compound, space group, system, expt., functional, remark, result
B1 scandium mononitride, -, "scandium-site rhodium (Rh_Sc), 1 in 27", -, DFT (PBEsol), -, energy of substitution 4.62 eV
Pd6InBi2, P-62m, "(10-10) slab, 13.0 Å film", -, DFT (PBEsol), -, mean density of states in a window of roughly ±0.2 eV centred on EF 0.350 states/eV per atom
VFe2Sn2Pb, Cmmm, -, -, PET-OMat-S (machine-learned potential), -, V/N 19.1 Å³/atom
MgHgS2, Pmc21, "(1 1 0) slab, 10.6 Å film", -, PBEsol+D3(BJ), -, electron affinity χ 4.41 eV
Ag2V3S6Te, P-62m, "(10-10) slab, 9.4 Å film", -, DFT (PBEsol), -, E_surf 1.15 J m⁻²
MgIn8, I4/mmm, -, -, r2SCAN meta-GGA, doubtful, mean density of states in a window of roughly ±0.4 eV centred on EF 0.444 states/eV per atom
LaRh2P2, P3221, -, -, SCAN+rVV10, -, mean density of states in a window of roughly ±0.4 eV centred on EF 0.543 states/eV per atom
TiAlV2C4, P-1, "neutral V vacancy, 32-atom cell", -, mTASK, -, mean density of states in a window of roughly ±0.4 eV centred on EF 0.231 states/eV per atom
CdHg2Te3, Cc, "(0 1 0) slab, 20.7 Å film", -, HISS, doubtful: it includes the strain energy of another functional's geometry, E_surf 0.23 J m⁻²
La2ScTe2S2, I4/mmm, "(1 0 0) slab, 11.9 Å film", -, HSE06 hybrid DFT, doubtful: it includes the strain energy of another functional's geometry, E_surf 0.45 J m⁻²
CaPtGa2, Cmcm, "(0 0 1) slab, 10.4 Å film", -, BEEF-vdW, -, electron work function 4.18 eV
digallium pentatelluride (Ga2Te5), I4/m, -, "Ga2Te5 (I4/m): smallest direct gap 1.36 eV (film, optical absorption corrected for scattering)", HSE06 hybrid DFT, -, calculated largest energy gap near the Fermi level 1.628 eV; calculated gap between the highest occupied and lowest unoccupied levels 1.628 eV
Ti2VCN2, I4mm, "O substituting for C, 1 in 5", -, DFT-LDA, -, mean density of states in a window of roughly ±0.4 eV centred on EF 0.523 states/eV per atom; net magnetic moment of the simulation cell (spin only) 0.000 μ_B; max. atomic spin moment ms 0.000 μ_B
A15 Ta3Au, Pm-3n, "Pt substituting for Au, 1 in 8", -, r2SCAN meta-GGA, -, a-axis lattice constant 5.205 Å; average bond length at the dopant site (12 nearest neighbors) 2.890 Å; relative change in volume per atom -0.342 %
orthorhombic calcium titanium oxide, -, "titanium-site bismuth (Bi_Ti), 1 in 8", undoped CaTiO3 (Pnma): band gap 3.5 eV (approximate value), HSE06 hybrid DFT, -, calculated largest energy gap near the Fermi level 1.965 eV; calculated gap between the highest occupied and lowest unoccupied levels 0.000 eV
Ga7Te10, R32, "gallium-site nickel (Ni_Ga) (site 1 of 3), 1 in 14", -, r2SCAN meta-GGA, -, a-axis lattice constant 14.59 Å; unit-cell parameter c 17.59 Å; average bond length at the dopant site (4 nearest neighbors) 2.460 Å; relative change in volume per atom -2.555 %
AuCoS2, P2/c, -, -, HSE06 hybrid DFT, -, calculated largest energy gap near the Fermi level 0.768 eV; calculated gap between the highest occupied and lowest unoccupied levels 0.768 eV
chalcopyrite copper indium diselenide, I-42d, -, "band gap 1.04 eV (chalcopyrite, 300 K)", HSE06 hybrid DFT, -, calculated largest energy gap near the Fermi level 0.769 eV; calculated gap between the highest occupied and lowest unoccupied levels 0.769 eV
La2PtNiZn4, Amm2, -, -, mBEEF, doubtful: it includes the strain energy of another functional's geometry, heat of formation -0.60 eV per atom
Hf5Mn4Ga, P4/mmm, -, -, MACE-MPA-0 (machine-learned potential), -, heat of formation -0.25 eV per atom
YB4, P4/mbm, "S substituting for B (site 2 of 3), 3.12% S", -, SCAN, -, mean density of states in a window of roughly ±0.4 eV centred on EF 0.130 states/eV per atom
Sr2CaPt6PdB2, P-1, "neutral vacant strontium site (Vac_Sr), 36-atom cell", -, HSE06 hybrid DFT, -, mean density of states in a window of roughly ±0.4 eV centred on EF 0.220 states/eV per atom
HfZrAg2, P4mm, "zirconium-site niobium (Nb_Zr), 25% Nb", -, HSE06 hybrid DFT, -, mean density of states in a window of roughly ±0.4 eV centred on EF 0.423 states/eV per atom
K2MnH6, Fm-3m, -, -, DFT-LDA, -, shear modulus (VRH average) 10.03 GPa; Hill Young's modulus EH 25.86 GPa; C11 32.91 GPa; C12 14.16 GPa; C44 10.49 GPa; max. atomic spin moment ms 2.960 μ_B